BiSc6InN8 in C2/m | LDA | D(E) averaged from about 0.4 eV below to about 0.4 eV above E_F: 0.092 states/eV per atom
FeNiO2 in C2/m, +1% uniaxial strain along [010] | SCAN (remark: doubtful: the average over energy may be far from the value at the Fermi level itself, and can even change the other way) | D(E) averaged from about 0.4 eV below to about 0.4 eV above E_F: 0.464 states/eV per atom
monoclinic RuCoNi₂Si₈ (ruthenium cobalt nickel silicide) in P2/m, No. 10 | PBE | D(E) averaged from about 0.4 eV below to about 0.4 eV above E_F: 0.294 states/eV per atom
orthorhombic Ti₂NbVS₈ (titanium niobium vanadium sulfide) in Pmmm, No. 47, sheared by +4.5% between the [010] and [100] axes | SCAN | D(E) averaged from about 0.4 eV below to about 0.4 eV above E_F: 0.367 states/eV per atom | spin polarization near the Fermi level: 49.75 % | maximum local spin moment: 1.421 μ_B
pyrite-type platinum diantimonide, (001) biaxial strain, ε = +3% | LDA | D(E) averaged from about 0.4 eV below to about 0.4 eV above E_F: 0.250 states/eV per atom
C14 Laves phase TiFe2 in P63/mmc | PBE | D(E) averaged from about 0.4 eV below to about 0.4 eV above E_F: 1.121 states/eV per atom | spin polarization near the Fermi level: -7.30 % | maximum local spin moment: 1.718 μ_B; vs experiment: ordered moment = 1.4 μB (for Fe, the largest, on the 6h site, at 4 K)
LiAg2Sn in Pm-3m | PBE+D3 (remark: doubtful) | D(E) averaged from about 0.4 eV below to about 0.4 eV above E_F: 0.213 states/eV per atom
B2 MnZn in Pm3̄m, No. 221 | PBE (remark: doubtful: the average over energy may be far from the value at the Fermi level itself, and can even change the other way) | D(E) averaged from about 0.4 eV below to about 0.4 eV above E_F: 0.608 states/eV per atom
Hf3CN2 in P6322, +2.4% biaxial strain in the (0001) plane, other dimensions held | TPSS | D(E) averaged from about 0.4 eV below to about 0.4 eV above E_F: 0.294 states/eV per atom
rhombohedral ZnIn₂P₂Br₂ in R3m, No. 160 | r2SCAN | D(E) averaged from about 0.4 eV below to about 0.4 eV above E_F: 0.269 states/eV per atom
rhombohedral Mn₃Co₃S₈ (manganese cobalt sulfide) in R3̄m, No. 166 | PBE | D(E) averaged from about 0.4 eV below to about 0.4 eV above E_F: 0.597 states/eV per atom | spin polarization near the Fermi level: 16.57 % | maximum local spin moment: 2.860 μ_B
TaNb5C2N4 in C2/m | PBE | D(E) averaged from about 0.4 eV below to about 0.4 eV above E_F: 0.374 states/eV per atom